PbSnSr in P2/m, No. 10 | r²SCAN+rVV10 | modulus of elasticity in shear: 19 GPa | tensile modulus: 50 GPa
Ta2BC in Cmcm | r²SCAN | modulus of elasticity in shear: 180 GPa | tensile modulus: 449 GPa
AlMgO4V in Cmcm, No. 63 | r²SCAN | modulus of elasticity in shear: 68 GPa | tensile modulus: 181 GPa
Cs12Pb5S4Sn3Ti in P1, No. 1 | r²SCAN+rVV10 | modulus of elasticity in shear: 5 GPa | tensile modulus: 12 GPa
CrHf7N4 in Pm, No. 6 | GGA-PBEsol | modulus of elasticity in shear: 108 GPa | tensile modulus: 272 GPa
ZrO2 in P42/nmc | r²SCAN | modulus of elasticity in shear: 71 GPa | tensile modulus: 188 GPa [measured: Young's modulus = 205 GPa (298 K, partially stabilised with 3 mol% Y2O3); ZrO2 (monoclinic, P21/c): shear modulus = 97 GPa (polycrystal, extrapolated to zero porosity)]
Mo6Se6Sr in P-3, No. 147 | r²SCAN+rVV10 | modulus of elasticity in shear: 29 GPa | tensile modulus: 72 GPa
Ca2TiVN4 in R-3m | r²SCAN | modulus of elasticity in shear: 137 GPa | tensile modulus: 334 GPa
AgGaI4 in I-4, No. 82 | r²SCAN | modulus of elasticity in shear: 5 GPa | tensile modulus: 12 GPa
YCoGe in Pnma | r²SCAN | modulus of elasticity in shear: 66 GPa | tensile modulus: 161 GPa
Fe2Mg6Ni3O12 in C2/m, No. 12 | r²SCAN+U | modulus of elasticity in shear: 110 GPa | tensile modulus: 275 GPa
BiLiMg2Te in R3m, No. 160 | r²SCAN+rVV10 | modulus of elasticity in shear: 17 GPa | tensile modulus: 44 GPa
Ti5WB9 in Cmcm | r²SCAN | modulus of elasticity in shear: 247.4 GPa | tensile modulus: 566 GPa
AlGe2InLi2 in P-4m2, No. 115 | r²SCAN | modulus of elasticity in shear: 48.9 GPa | tensile modulus: 114 GPa
ISV in P21/m, No. 11 | r²SCAN+rVV10 | modulus of elasticity in shear: 22 GPa | tensile modulus: 53 GPa
CuO in P4/mbm | r²SCAN+U | modulus of elasticity in shear: 38 GPa | tensile modulus: 106 GPa [measured: CuO (C2/c): shear modulus = 47 GPa (polycrystal, measured elastic data extrapolated to full density), Young's modulus = 125 GPa (polycrystal, measured elastic data extrapolated to full density)]